First-principles data

1. CsCuF₆ (R3̄), +0.5% equibiaxial strain in (101̄0): DD-RSH-CAM calculated direct gap E_g,dir 6.187 eV
2. 84R-carborundum: PBEsol+D3(BJ) (remark: doubtful: it includes the strain energy of another functional's geometry) formation energy from the elements -0.31 eV/atom; vs experiment: SiC (phase not stated): formation enthalpy = -66.2 kJ/mol (298 K)
3. Zn₂InPN₄ (I4̄): DFT-r2SCAN m_e* 0.26 m_e
4. NbNi₃ (Pmmn): MACE-MPA-0 (machine-learned potential) average volume per atom 12.5 Å3/atom; vs experiment: volume = 12.32 Å³/atom (diffraction)